DFT results

According to PBEsol, vacancy-ordered double perovskite Cs2TeCl6 (at 3 GPa) has an atomic volume of 27.0 Å³ per atom. As measured, Cs2TeCl6 (Fm-3m) at ambient pressure has a volume of 31.69 Å³/atom (diffraction). According to GW (G₀W₀@PBE), wurtzite AlSb (P63mc) (+2.25% biaxial strain in the (0001) plane, other dimensions held) has a theoretical minimum direct band gap of 1.391 eV. In experiments on unstrained AlSb (zincblende, F-43m), the smallest direct gap is 2.22 eV (298 K, electroreflectance). At the SevenNet-0 (machine-learned potential) level, hcp Ir (P63/mmc) (-2% biaxial strain in the (0001) plane) shows a lowest zone-centre optic mode frequency (negative when imaginary) of 56.38 cm⁻¹. At the PBE+D3(BJ) level, GeMgO2 (P2_1/m) shows a ΔH_f of -1.83 eV per atom.